{"compound": "EuKSb3", "space_group": "Fddd, #70", "method": "PBE+U", "formation energy [eV/atom]": -0.54}
{"compound": "AsB3N2", "space_group": "P63/mmc, #194", "method": "rev-vdW-DF2", "computed band gap [eV]": 0.00}
{"compound": "HfS8W3", "space_group": "P-6m2, #187", "method": "GGA-PBE", "density of states within about 0.4 eV of the Fermi level [states/eV per atom]": 0.099}
{"compound": "tetracobalt nitride", "space_group": "P-43m, #215", "method": "DFT-LDA", "remark": "doubtful: it includes the strain energy of another functional's geometry", "formation energy [eV/atom]": 0.14}
{"compound": "HfTe2", "system": "sheet", "method": "WC", "density of states within about 0.2 eV of the Fermi level [states/eV per atom]": 0.248}
{"compound": "Ge3N2O3", "space_group": "Cmc21, #36", "method": "MACE-MPA-0 (machine-learned potential)", "shear modulus (Hill average) [GPa]": 67.99, "Young's modulus (Hill average) [GPa]": 176.4, "Poisson's ratio (Hill average)": 0.297, "longitudinal speed of sound in a polycrystal [km/s]": 6.608, "transverse speed of sound in a polycrystal [km/s]": 3.548, "elastic Debye temperature [K]": 525.7}
{"compound": "CdO", "space_group": "Fm-3m", "expt.": "volume 12.94 Å³/atom (diffraction)", "method": "WC", "volume [Å³/atom]": 12.9}
{"compound": "Cs2F6V", "space_group": "Cmcm, #63", "method": "PBE+U", "lattice constant a [Å]": 6.290, "lattice constant b [Å]": 15.05, "lattice constant c [Å]": 7.464}
{"compound": "Na2TaNbO6", "space_group": "Pmm2", "method": "GGA-PBE", "remark": "doubtful", "hole mass (harmonic mean over directions) [m_e]": 1.642}
{"compound": "CrN3Sr3", "space_group": "P63/m, #176", "system": "+2% uniaxial strain along [1-100]", "method": "GGA-PBE", "computed band gap [eV]": 0.00}
{"compound": "AlGa4N5", "space_group": "I-4m2, #119", "method": "GGA-PBEsol", "volume [Å³/atom]": 11.3}
{"compound": "C2GeSi3", "space_group": "P3m1, #156", "method": "TPSS", "remark": "doubtful: it includes the strain energy of another functional's geometry", "formation energy [eV/atom]": 0.05}
{"compound": "O6SnSr2Ti", "space_group": "P4/mmm, #123", "system": "-0.5% uniaxial strain along [100]", "method": "MACE-MPA-0 (machine-learned potential)", "energy relative to the unstrained cell [meV/atom]": 0.237, "uniaxial stress, positive in tension [GPa]": -1.177}
{"compound": "LaYAl2O6", "space_group": "I-42m", "system": "+3% biaxial strain in the (001) plane", "method": "GGA-PBE", "remark": "doubtful", "hole mass (harmonic mean over directions) [m_e]": 2.117}
{"compound": "HfSe6Te2W3", "space_group": "P3m1, #156", "method": "PBE+D3(BJ)", "computed band gap [eV]": 0.00}
{"compound": "Ni2O6SrZr", "space_group": "P4/mmm, #123", "system": "at 12 GPa", "method": "GGA-PBEsol", "volume [Å³/atom]": 9.7}